First-principles data

PBEsol run on SrHf5 in P2/m, +1.5% uniaxial strain along [010] finished: calculated band gap = 0.00 eV
SCAN run on CaV2O6 in C2/m (remark: doubtful: it includes the strain energy of another functional's geometry) finished: formation energy per atom = -2.84 eV atom⁻¹; vs measured: formation enthalpy = -2329 kJ/mol (298 K, Kubaschewski's thermochemical tables)
PET-OMat-S (machine-learned potential) run on rutile HfO2, +1.5% biaxial strain in the (001) plane finished: atomic volume = 13.0 Å³ per atom; vs measured: unstrained HfO2 (P21/c): volume = 11.53 Å³/atom (diffraction)
SevenNet-0 (machine-learned potential) run on LiInF2 in P4/mmm finished: formation energy per atom = -1.89 eV atom⁻¹
PET-OMat-S (machine-learned potential) run on TaWB4 in P-6m2 finished: arithmetic mean of the Voigt and Reuss shear moduli = 207.2 GPa, Young's modulus (Voigt–Reuss–Hill average) = 503.6 GPa, single-crystal elastic constant C11 = 542.2 GPa, single-crystal elastic constant C12 = 115.9 GPa, single-crystal elastic constant C13 = 194.7 GPa, single-crystal elastic constant C33 = 570.2 GPa
HSE03 run on VAsBr in Cmmm finished: net magnetic moment μ = 0.11 μB per atom
HSE06@PBE run on MoWSe4 in P-6m2 finished: calculated minimum vertical band gap = 1.928 eV; vs measured: MoWSe4 (alloy, P63/mmc): smallest direct gap = 1.56 eV (optical absorption at room temperature)
r2SCAN run on defect chalcopyrite HgGa2Se4 in I-4 finished: effective mass of electrons = 0.14 mₑ